Measurements on unstrained MoP (P-6m2) find a highest zone-centre phonon of 409 cm⁻¹ (single crystal, Raman at room temperature). Within PBE, hexagonal molybdenum phosphide ((0001) in-plane biaxial strain of -0.8%) (remark: without LO-TO splitting) is found to have a highest-frequency Γ mode without LO–TO splitting of 402 cm⁻¹.

Ba₂NdO₆Sb [R3̄] (uniaxial strain ∥ [0001]: -2.4%) was studied in PBEsol, where its magnetic moment per atom equals 0.30 μB per atom.

CoNi₃Si₄ [Pm] (lattice fixed to that of PtNi₃Si₄) was studied in PBE, where its density of electronic states g(E) within roughly 0.2 eV on either side of the Fermi level equals 0.327 states/eV per atom.

Within r²SCAN, CuInSn [I4mm] (under an applied pressure of 3 GPa) is found to have a calculated energy band gap of 0.00 eV.

N₃NbTi₂ [P3̄m1] ((0001) in-plane biaxial strain of -1.5%) was studied in PBE, where its density of electronic states g(E) within roughly 0.2 eV on either side of the Fermi level equals 0.447 states/eV per atom and its avg. in-plane stress (+ = tension) equals -7.134 GPa.

H₂KO₃PTe [Cm] was studied in LDA (remark: doubtful), where its orientationally averaged effective hole mass (harmonic average) equals 1.604 m₀.

Within rev-vdW-DF2, As₂Cl₂MnMo [Cm] (+2.4% biaxial strain in (001), no Poisson relaxation) is found to have a magnetic moment per atom of 0.41 μB per atom.

CuSnO2 [P4mm] was studied in rev-vdW-DF2 (remark: doubtful), where its density of electronic states g(E) within roughly 0.2 eV on either side of the Fermi level equals 0.407 states/eV per atom and its Fermi-surface average of vF equals 3.451 10⁵ m/s.

LiCuH2 [P63/mmc] was studied in MACE-MPA-0 (machine-learned potential), where its structural energy difference relative to the P4/mmm form equals 117.0 meV/atom.

A two-dimensional structure of indium monosulfide was studied in PBE, where its mean distance to the closest neighbouring atom equals 2.551 Å, its out-of-plane distance between the outermost atoms equals 5.183 Å, its lattice parameter along the a axis equals 3.919 Å and its mean bond length between the S site and its 3 nearest neighbours equals 2.551 Å.

MnFeGe2 [P6/mmm] was studied in LDA, where its lattice parameter along the a axis equals 4.896 Å, its unit cell dimension c equals 7.877 Å, its volumetric mass density equals 7.800 g/cm³, its mean distance to the closest neighbouring atom equals 2.426 Å, its shortest Ge nearest-neighbour distance equals 2.419 Å and its longest Ge–neighbour distance in the first coordination sphere equals 2.448 Å.

delafossite CoO₂Pt (under an applied pressure of 1.5 GPa) was studied in PBEsol, where its volume equals 10.0 A^3/atom.

Within HSE06@PBE, zinc sulfate [Pnma] ((100) in-plane biaxial strain of -3%) is found to have a calculated min. direct gap of 6.140 eV.

hexagonal dicobalt germanide (under an applied pressure of 4.5 GPa) was studied in r²SCAN, where its volume equals 11.0 A^3/atom.

39R-silicon carbide [R3m] ((112̄0) in-plane biaxial strain of +1.5%) was studied in PBEsol, where its E_strain equals 7.550 meV/atom and its avg. in-plane stress (+ = tension) equals 7.913 GPa.

Experimentally, BrKO3 (R3m) has a volume of 16.95 Å³/atom (diffraction). BrKO₃ [R3m] was studied in PBE, where its volume equals 18.6 A^3/atom.

PdSi₂Zr [Pmn2₁] (uniaxial strain ∥ [001]: -1%) was studied in PBEsol, where its lattice parameter along the a axis equals 4.009 Å, its cell parameter along the b axis equals 5.861 Å, its unit cell dimension c equals 5.220 Å, its volumetric mass density equals 6.872 g/cm³, its mean distance to the closest neighbouring atom equals 2.559 Å and its shortest Si nearest-neighbour distance equals 2.502 Å.

A two-dimensional structure of indium sulfide (lattice fixed to that of Sb₂S₃) was studied in PBEsol, where its E_vac − E_VBM equals 5.94 eV.

A two-dimensional structure of molybdenum trioxide (+0.8% in-plane biaxial strain) was studied in PBE, where its calculated min. direct gap equals 2.899 eV.

SrSiAs [R3] was studied in PET-OMAD-S (machine-learned potential), where its lowest optical-branch frequency at the BZ center (negative for an imaginary mode) equals -88.36 cm⁻¹.

Within GFN1-xTB (tight binding), Ga4As3Sb [R3m] is found to have a volume of 25.3 A^3/atom.

Within LDA, GaNbO₇Sr₃ [I4mm] ((001) in-plane biaxial strain of +1%) is found to have a calculated energy band gap of 0.33 eV.

ordered Sn₀.₂₅Ge₀.₇₅Te [C2/m] (uniaxial strain ∥ [100]: -2.4%) was studied in MACE-MPA-0 (machine-learned potential), where its E_strain equals 2.073 meV/atom and its uniaxial normal stress (compression negative) equals -0.949 GPa.

BiLa₂O₆Ti [P4/mmm] was studied in SevenNet-0 (machine-learned potential), where its lowest optical-branch frequency at the BZ center (negative for an imaginary mode) equals -269.1 cm⁻¹.

Li6O2ClBr [P4/mmm] (-1% biaxial strain in the (001) plane) was studied in MACE-MPA-0 (machine-learned potential), where its E_strain equals 0.868 meV/atom and its avg. in-plane stress (+ = tension) equals -1.136 GPa.

Within PW91, GePd₆Si₂ [P6̄2m] is found to have a density of electronic states g(E) within roughly 0.4 eV on either side of the Fermi level of 0.203 states/eV per atom.

cubic cesium antimonide was studied in r²SCAN, where its volume equals 49.0 A^3/atom.

TaTiV2O8 [Cm] was studied in PBEsol, where its calculated energy band gap equals 0.00 eV.

Within r²SCAN, D022 titanium trialuminide is found to have a volume of 15.6 A^3/atom.

MoSi₆W₂ [C222] ([100] axis strained by +2.4%, remaining dimensions unchanged) was studied in PBE, where its E_strain equals 9.436 meV/atom and its uniaxial normal stress (compression negative) equals 9.050 GPa.

As measured, unstrained AsFeMn (P4/nmm) has a volume of 14.00 Å³/atom (diffraction). Within PBE, AsFeMn [P4/nmm] (uniaxial strain ∥ [110]: -1.5%) is found to have a volume of 13.4 A^3/atom.

nickel oxide [R3̄m] was studied in AM05, where its magnetic moment per atom equals 0.00 μB per atom.